First-principles data

HSE06 predicts that monoclinic CdZn₂O₃ (space group Cc) has a volume of 13.2 Å³ per atom.

PBEsol predicts that an Au atom occupying a Mg lattice site (next to 4 Ag and 4 Mg) in cubic Mg₂LaAg (space group F-43m) (1 in 16) has a N(E) within ~0.4 eV of E_F of 0.591 states/eV per atom.

HSE06 gives the (11-20) facet of trigonal SrAg₂Te₂ (space group P-3m1) (11.6 Å film) a calculated electronic band gap of 1.90 eV.

SG4 predicts that a sheet of Bi₂Sb₄SeTe₈ (remark: doubtful) has a CBM depth below vacuum of 4.33 eV.

HSE06 predicts that a Hg atom occupying a Ga lattice site (site 4 of 5) in monoclinic Ga₅Al₃As₄Sb₄ (space group Cm) (10% Hg) has a calculated energy gap between occupied and unoccupied states of 0.000 eV.

HSE06 gives a neutral Zn vacancy in RuAuZn2 (space group P4/mmm) (32-atom cell) a N(E) within ~0.4 eV of E_F of 0.337 states/eV per atom.

MACE-MPA-0 (machine-learned potential) gives the (0 0 1) facet of tetragonal Sc₄O₅ (space group I4/m) (4.3 Å film) a surface energy of 0.41 J/m^2.

HSE06+D3(BJ) predicts that a Mg atom occupying a Zr lattice site in monoclinic ZrS₃ (space group P2₁/m) (1 in 8) (remark: doubtful: the cell isn't fully relaxed) has a calculated largest energy gap near the Fermi level of 0.946 eV, a calculated energy gap between occupied and unoccupied states of 0.946 eV, a total magnetic moment per cell of 2 Bohr magnetons and a highest spin magnetic moment among all atomic sites of 0.294 Bohr magnetons. Experimentally, undoped ZrS3 (P21/m) has a band gap of 1.91 eV.

vdW-DF3-opt2 gives triclinic C₁₄N₂H₆SeS (space group P1) an electron effective mass of 0.46 m_e.

r²SCAN predicts that the (11-20) facet of rhombohedral CoNi₃Cu₄ (space group R3m) (3.7 Å film) (remark: doubtful) has a N(E) within ~0.2 eV of E_F of 0.614 states/eV per atom and a degree of spin polarisation around E_F of -65.28 %.

SG4 gives a neutral Ta-on-Sn antisite (site 1 of 2) in TaSn3S8 (space group P-3m1) (36-atom cell) a N(E) within ~0.4 eV of E_F of 0.220 states/eV per atom.

HSE06 predicts that the (11-20) surface of PtCoGe (space group P3m1) (6.1 Å film) has a calculated electronic band gap of 0.00 eV.

LDA gives trigonal CaPb₂Te₃ (space group P-3m1) (remark: doubtful: it includes the strain energy of another functional's geometry) a heat of formation of -0.78 eV per atom.

PBEsol predicts that the (0 1 0) facet of orthorhombic MoCS (space group Cmc2₁) (15.1 Å film) has a N(E) within ~0.2 eV of E_F of 0.486 states/eV per atom.

r²SCAN gives orthorhombic FePtPd₂Ni₁₂ (space group Pmm2) an a-axis lattice constant of 4.137 Å, a unit cell dimension b of 5.098 Å and a unit-cell edge length c of 8.776 Å.

MACE-MPA-0 (machine-learned potential) gives Sr2In3GaO8 (space group R-3m) a bulk elastic modulus of 112 GPa.